Computed values

Task: estimate the HSE03 result for B2 uranium monobismuthide.
Answer: volume 29 Å³/atom
Experimentally, UBi (Fm-3m) has a volume of 32.22 Å³/atom (diffraction).

Task: estimate the EAM (force field) result for NiMo [Pm-3m].
Answer: volume 14 Å³/atom

Q: What does hybrid DFT (HSE06) give for Mo2Ru5 [R-3m]?
A: The volume is 14 Å³/atom.

Q: What does PET-OMAD-S (machine-learned potential) give for Pb3CdS4 [R-3m]?
A: The volume is 24 Å³/atom.

Task: estimate the CHGNet 0.3.0 (machine-learned potential) result for Sr3PbSn2O9 [P-3m1, #164] (16 GPa).
Answer: volume 13 Å³/atom

Q: What does DFT (r2SCAN) give for Ca2In [Cmcm, #63] (4.5 GPa) (remark: doubtful: the cell's symmetry or starting geometry may have kept it from a lower structure)?
A: The volume is 29 Å³/atom.
As measured, Ca2In (Pnma) at ambient pressure has a volume of 32.53 Å³/atom (diffraction).

Task: estimate the DFT (PBEsol) result for Zr2PtNi3In2 [P-4m2].
Answer: volume 16 Å³/atom

Task: estimate the rVV10+U result for neptunium dioxide (NpO2) [Fm-3m, #225].
Answer: volume 14 Å³/atom
In experiments on it, the volume is 13.37 Å³/atom (diffraction).

Task: estimate the DFT (PBEsol) result for UCoP2 [P4/nmm, #129].
Answer: volume 15 Å³/atom

Q: What does r2SCAN+D3(BJ) give for ordered InTe0.5Se0.5 [P-3m1, #164]?
A: The volume is 33 Å³/atom.

Q: What does HSE06+D3 give for C3H3N7O3 [P-1, #2] (biaxial ε∥ = -1.6%, (100) plane)?
A: The volume is 11 Å³/atom.
As measured, unstrained C3H3N7O3 (P-1) has a volume of 10.86 Å³/atom (150 K, diffraction).

Task: estimate the DFT (r2SCAN) result for InGa5B2P8 [R3m, #160] (uniaxial strain ε = +1.6% along [0001]).
Answer: volume 19 Å³/atom

Task: estimate the hybrid DFT (HSE06) result for Co4Pt3Ni3 [P3m1, #156] (remark: doubtful: the cell isn't fully relaxed).
Answer: volume 13 Å³/atom

Task: estimate the optPBE-vdW result for LiAg4 [Immm].
Answer: volume 17 Å³/atom

Task: estimate the DFT (r2SCAN) result for Ca3NiN2O [P4/mmm] (remark: not the ground state).
Answer: volume 15 Å³/atom

Q: What does rev-vdW-DF2 give for beta-bismuth monoiodide [C2/m, #12]?
A: The volume is 40 Å³/atom.
Experimentally, it has a volume of 39.78 Å³/atom (diffraction).